Compound & Space group & Case & Theory & Remark & Result & experiment \\
\hline
trigonal Mo2S3Te & P3m1 & neutral V_S center (site 3 of 3), simulation box of 24 atoms & LDA & - & maximum local spin moment 0.000 Bohr magnetons & - \\
In2AlPAs2 & Cm & (010) surface, 8.4 Å film & RPBE+D3 & - & ionization potential (IP) 5.13 eV & - \\
rhombohedral HgZnSSe & R3m & neutral V_S center, 28-atom cell, chemical potentials of the pure elements & rev-vdW-DF2 & doubtful: it includes the strain energy of another functional's geometry & energy of formation 0.99 eV & - \\
orthorhombic magnesium indium aluminum silicide MgInAl2Si2 & Pmn21 & Sn_Si center (next to 4 Al, 2 In and 3 Mg), 1 out of 8 & MACE-MPA-0 (machine-learned potential) & - & ΔE_sub 0.11 eV & - \\
orthorhombic PdNiZn2 intermetallic & Pmmm & - & PBE & - & formation energy per atom -0.39 eV atom⁻¹ & - \\
orthorhombic cadmium metastannate (CdSnO3) & Pnma & (001) surface, t_film = 5.6 Å & PET-MAD-S 1.6 (machine-learned potential) & - & surface energy 1.30 J/m² & - \\
Li12WMoN8 & P-4m2 & neutral Li vacancy (site 1 of 4), 44-atom cell, from the pure elements & PBEsol & - & energy of formation 3.29 eV & - \\
monoclinic YAl3PN3 & Cm & - & PBE & - & average distance from N to its 2 nearest neighbors 1.912 Å; average distance from P to its 2 nearest neighbors 2.341 Å & - \\
hexagonal tungsten hafnium sulfide WHfS4 & P-6m2 & - & PBE+D3(BJ) & doubtful & density of states N(E) averaged over approximately EF ± 0.4 eV 0.155 states/eV per atom & - \\
monoclinic indium gallium aluminum nitride InGaAl2N4 & Pm & neutral In_Ga center, 32-atom cell, chemical potentials of the pure elements & BLYP & doubtful: it includes the strain energy of another functional's geometry & energy of formation 2.02 eV & - \\
tetragonal indium monotelluride (InTe) & I4/mcm & (101) surface, t_film = 10.7 Å & optB88-vdW & - & E_vac − EF 4.53 eV & - \\
hexagonal tantalum phosphide (TaP) & P-6m2 & - & MACE-MPA-0 (machine-learned potential) & - & volume 15.4 A^3/atom & - \\
tetragonal CsLiTeO4 & I-4 & (100) surface, t_film = 15.1 Å & PBE & - & computed energy gap 2.58 eV & - \\
AlB2-type magnesium diboride & P6/mmm & (11-20) surface, t_film = 6.1 Å & LDA & - & surface energy 2.70 J/m² & - \\
ZrSiS & P4/nmm & (100) surface, 3.5 Å film & r²SCAN & - & computed energy gap 0.00 eV & bulk ZrSiS (tetragonal layered, P4/nmm): band gap = 0 eV (metallic, no gap) \\
FePdSi4 & R-3m & - & SevenNet-l3i5 (machine-learned potential) & - & formation energy per atom -0.41 eV atom⁻¹ & - \\
trigonal Ag3ClBr2 & P-3m1 & Mg_Ag center (next to 3 Br and 3 Cl), 1 out of 12 & revPBE+D3(BJ) & doubtful: it includes the strain energy of another functional's geometry & ΔE_sub -1.54 eV & - \\
tetragonal pentatantalum trisilicide & - & - & PBEsol & - & density of states N(E) averaged over approximately EF ± 0.4 eV 0.374 states/eV per atom & - \\
cubic barium silver antimonide Ba2AgSb & Fm-3m & Si_Sb center, 1 out of 8 & PBEsol & - & lattice parameter a 8.172 Å; doped-site bond distance d_avg, averaged over the 8 nearest neighbours 3.461 Å; relative change in volume per atom -1.339 % & - \\
monoclinic CoIrPt4Ni2Si8 & Cm & - & PET-OMat-S (machine-learned potential) & - & volume 14.1 A^3/atom & - \\
zinc-blende aluminum arsenide & - & (110) surface, t_film = 8.1 Å & LDA & - & electron affinity χ 4.50 eV & AlAs (zincblende, F-43m): electron affinity = 3.5 eV (298 K) \\
cubic triiron silicide (Fe3Si) & Fm-3m & neutral V_Fe center (next to 8 Fe), 32-atom cell, Fe-rich growth conditions & LDA & doubtful & energy of formation 1.67 eV & - \\
α-quartz germanium dioxide & - & - & PBE & - & computed largest Eg near the Fermi energy 3.497 eV; computed energy gap between occupied and unoccupied states 3.497 eV & band gap = 6.6 eV (hexagonal, quartz type) \\
orthorhombic zirconium pentatelluride (ZrTe5) & Cmcm & - & r2SCAN+D3(BJ) & - & lattice parameter a 4.024 Å; b lattice parameter 14.77 Å; c-axis lattice parameter 13.65 Å; density 5.969 g cm⁻³; average nearest-neighbor distance 2.884 Å; average spacing between adjacent layers 7.386 Å & a = 3.987, b = 14.53, c = 13.724 Å (on the paper's own axes), density = 6.102 g/cm³ (X-ray lattice constants) \\
cubic potassium sodium selenide KNaSe & F-43m & (110) surface, t_film = 7.7 Å & r²SCAN & - & surface energy 0.27 J/m² & - \\
fluorite-type cobalt disilicide & Fm-3m & (111) surface, t_film = 18.4 Å & RPBE & doubtful: it includes the strain energy of another functional's geometry & surface energy 1.32 J/m² & - \\
cubic titanium nickel silicide TiNiSi & F-43m & (110) surface, t_film = 9.8 Å & PBEsol & - & ionization potential (IP) 4.16 eV & - \\
PbCdS2 & R-3m & (10-10) surface, 6.9 Å film & PBEsol & - & electron affinity χ 4.33 eV & - \\
monoclinic iron molybdenum germanide FeMoGe2 & P21 & (001) surface, t_film = 9.8 Å & PBE & - & density of states N(E) averaged over approximately EF ± 0.2 eV 0.783 states/eV per atom; spin polarization near EF -22.86 %; maximum local spin moment 2.201 Bohr magnetons & - \\
trigonal Mn2P2As3Cl3 & P31m & 2D slab, 2 layers thick & PBE & doubtful & E_vac − EF 5.78 eV & - \\
hexagonal CoFe intermetallic & P-6m2 & - & r²SCAN & doubtful & formation energy per atom 0.58 eV atom⁻¹ & - \\
Mg2ZnO3 & Immm & In substituting for Zn, 1 in 5 & PBE & - & ΔE_sub 2.14 eV & - \\